Calculations on YIn2GaSb4 (Pmm2) with DFT (PBE) yield a formation energy from the elements of -0.19 eV atom⁻¹.
With DFT (r2SCAN), we obtain for Eu2STe (P4/mmm) a lowest zone-centre optic mode frequency (negative when imaginary) of 46.76 cm⁻¹.
With r2SCAN+rVV10, we obtain for NiAs-type MnSb (P63/mmc) a total magnetic moment per atom of 1.75 μB/atom. When it is measured, the saturation moment per atom is 1.75 μB (0 K).
Calculations on Ga4PbSi (R3m) with DFT (PBEsol) yield a formation energy from the elements of 0.14 eV atom⁻¹.
With DFT (PBE), we obtain for ordered Sn0.5Ge0.5O2 (C2/m, No. 12) (remark: doubtful) a reciprocal of the direction-averaged inverse hole effective mass of 2.837 mₑ.
Calculations on NbP (I41md, No. 109) with MACE-MPA-0 (machine-learned potential) yield a mean atomic volume of 15.5 A^3/atom.
Calculations on Al4S2SeTe (P3m1, No. 156) (+1.5% biaxial strain in the (0001) plane) with SevenNet-l3i5+D3(BJ) (machine-learned potential) yield a mean atomic volume of 25.3 A^3/atom.
With DFT (PBEsol), we obtain for an atomically thin sheet of HfPtS2Se2 (remark: doubtful) a VBM depth below vacuum of 5.34 eV.
Calculations on NbO5Ta (Pm, No. 6) (-1% uniaxial strain along [001]) with DFT (PBEsol) yield a mean atomic volume of 13.7 A^3/atom.
With DFT-LDA, we obtain for Ga5N6Sc (P3m1, No. 156) a reciprocal of the direction-averaged inverse hole effective mass of 0.596 mₑ.
With LAK, we obtain for C5Si4Ta (R3m, No. 160) a density of states N(E) averaged over approximately EF ± 0.2 eV of 0.218 states/eV per atom.
With r2SCAN+rVV10, we obtain for CaCd2O4Sr (P4/mmm, No. 123) a density of states N(E) averaged over approximately EF ± 0.2 eV of 0.071 states/eV per atom.
Calculations on CoNiW2 (P4/mmm, No. 123) with rSCAN (remark: not the ground state) yield a total magnetic moment per atom of 0.48 μB/atom.
Calculations on AuMnSb (I-4m2, No. 119) with WC yield a total magnetic moment per atom of 0.00 μB/atom.
Calculations on face-centered cubic Pt with DFT (r2SCAN) yield a density of states N(E) averaged over approximately EF ± 0.2 eV of 1.758 states/eV per atom, a Fermi velocity averaged over the Fermi surface of 4.300 10⁵ m/s, a polycrystalline shear modulus in the Voigt-Reuss-Hill approximation of 54.91 GPa, a modulus of elasticity (Hill average) of 154.4 GPa, an elastic stiffness coefficient c11 of 334.3 GPa and an elastic stiffness coefficient c12 of 244.3 GPa. In the lab, it shows a shear modulus of 64.2 GPa (pure, drawn), a Young's modulus of 167 GPa (polycrystal, drawn), a C11 of 346.7 GPa (cubic, single crystal) and a C12 of 250.7 GPa (fcc, 298 K).
With DFT (PBE), we obtain for MoO9W2 (Cmmm, No. 65) (+0.75% biaxial strain in the (001) plane) (remark: doubtful: the gap is so narrow that the bands may be inverted) a reciprocal of the direction-averaged inverse hole effective mass of 1.921 mₑ.
Calculations on GeNa2O3 (Cmc21, No. 36) (+3% biaxial strain in the (001) plane) with DFT (PBEsol) yield a reciprocal of the direction-averaged inverse hole effective mass of 3.263 mₑ, an E_strain of 8.485 meV atom⁻¹ and an average in-plane stress (tensile positive) of 3.114 GPa.
Calculations on Ge5SSeTe3 (Cm, No. 8) with HSEsol yield a theoretical energy band gap of 0.89 eV.
Calculations on F3NaNi (Pnma, No. 62) with PBE+U yield a unit-cell parameter a of 5.594 Å, a unit-cell edge length b of 7.767 Å and a c lattice constant of 5.417 Å. In experiments on it, a = 5.53, b = 7.695, c = 5.366 Å (293 K, diffraction, on the paper's own axes).
Calculations on wurtzite ClCu (P63mc, No. 186) (+2% uniaxial strain along [1-100], other dimensions held) with GFN1-xTB (tight binding) (remark: without LO-TO splitting) yield a maximum zone-center phonon frequency (no LO-TO splitting) of 248 cm⁻¹. Measurements on unstrained ClCu (F-43m) find a highest zone-centre phonon of 173 cm⁻¹ (single crystal, 80 K, Raman).
Calculations on spinel CdIn2O4 (+2.25% biaxial strain in the (110) plane, other dimensions held) with DFT (PBE) yield an average nearest-neighbour interatomic distance of 2.239 Å, a shortest In nearest-neighbour distance of 2.230 Å and a maximum first-shell In–neighbour separation r_max of 2.248 Å.
Calculations on ZrTiN2 (P4/mmm) with DFT (r2SCAN) yield a mean atomic volume of 10.9 A^3/atom.
With DFT (PBEsol), we obtain for Ge2NiPd2Ru (P-4m2, No. 115) (-0.5% biaxial strain in the (001) plane) a lattice strain Δd/d0 of the (001) planes of 0.547 %.
Calculations on NbO8Ti3 (C2/m, No. 12) (-2.4% biaxial strain in the (001) plane) with PET-OMat-S (machine-learned potential) yield a mean atomic volume of 10.9 A^3/atom.